DFT-PBEsol predicts that B33 TiNi (-1% biaxial strain in the (001) plane) has a volume of 13 Å³/atom. Experimentally, unstrained TiNi (P21/m) has a volume of 13.70 Å³/atom (diffraction). DFT-r2SCAN gives LiRuAs2O6 in R3 (remark: not the ground state; doubtful) a volume of 13 Å³/atom. PET-OMAD-S+D3(BJ) (machine-learned potential) gives Al4SbAs3 in P21 a volume of 21 Å³/atom. DFT-HSE06 predicts that In3NaP2Te2 in P-4m2 (-1% biaxial strain in the (001) plane) has a volume of 31 Å³/atom.